formula  space group  system  theory  remark  result  experimental value
BaCdOSe  P63mc  +1.5% biaxial strain in the (0001) plane, other dimensions held  DFT (PBEsol)  -  strain energy 4.313 meV/atom; average in-plane stress (tensile positive) 1.917 GPa  -
CoRh2Ni3Zn6  Immm, orthorhombic  -  DFT (PBEsol)  -  cell volume per atom 12.0 A^3/atom  -
KNaCuAs  Ama2, orthorhombic  -  DFT (PBEsol)  -  direction-averaged hole mass mh (harmonic mean) 0.845 mₑ; VRH shear modulus G 10.99 GPa; Young's modulus (Voigt–Reuss–Hill average) 29.00 GPa; frequency of the highest optical mode at Γ in the computed cell 290.1 cm^-1; formation energy referenced to the Cmcm phases of Na2CuAs and K2CuAs 28.91 meV/atom; Voigt-Reuss-Hill Poisson ratio ν_VRH 0.320  -
RbCdP  P4/nmm, tetragonal  -  DFT-LDA  -  E_f -0.38 eV/atom  -
Fe2Ni3Au  P4/mmm, tetragonal  -  PBEsol+DMFT  -  largest paramagnetic-state d-shell local moment at long times 2.327 μ_B; instantaneous d-shell moment (maximum over sites) 2.634 μ_B  -
WCu5  R32, rhombohedral  -  MACE-MPA-0 (machine-learned potential)  -  cell volume per atom 12.6 A^3/atom  -
In2BiSbS2  Cm  -3% uniaxial strain along [010], other dimensions held  SevenNet-0+D3(BJ) (machine-learned potential)  -  lowest optical-branch frequency at the BZ center (negative for an imaginary mode) 22.16 cm^-1  -
Co2RhNi3Zn6  Immm, orthorhombic  -  MACE-MPA-0 (machine-learned potential)  -  bulk modulus K 148 GPa  -
hexagonal VSi2  -  +2% biaxial strain parallel to (11-20), zero out-of-plane strain  r2SCAN meta-GGA  without LO-TO splitting  maximum zone-center phonon frequency (no LO-TO splitting) 395 cm^-1  -
ordered HgS0.25Se0.5Te0.25  R3m, rhombohedral  at the lattice parameters of Cd4SSe2Te  DFT (PBEsol)  without LO-TO splitting  maximum zone-center phonon frequency (no LO-TO splitting) 255 cm^-1  -
ordered Mg0.5Cd0.5Te0.25S0.75  Cm, monoclinic  -  DFT (PBEsol)  -  VRH shear modulus G 16.10 GPa; Young's modulus (Voigt–Reuss–Hill average) 43.77 GPa; frequency of the highest optical mode at Γ in the computed cell 347.9 cm^-1; formation energy referenced to the Cm phases of MgCdS2 and MgCdTe2 29.42 meV/atom; Voigt-Reuss-Hill Poisson ratio ν_VRH 0.359; polycrystalline longitudinal elastic wave velocity vl 4.281 km/s  -
HfIr3  Pm-3m  -  DFT (PBEsol)  -  cell volume per atom 15.1 A^3/atom  volume = 15.13 Å³/atom (diffraction)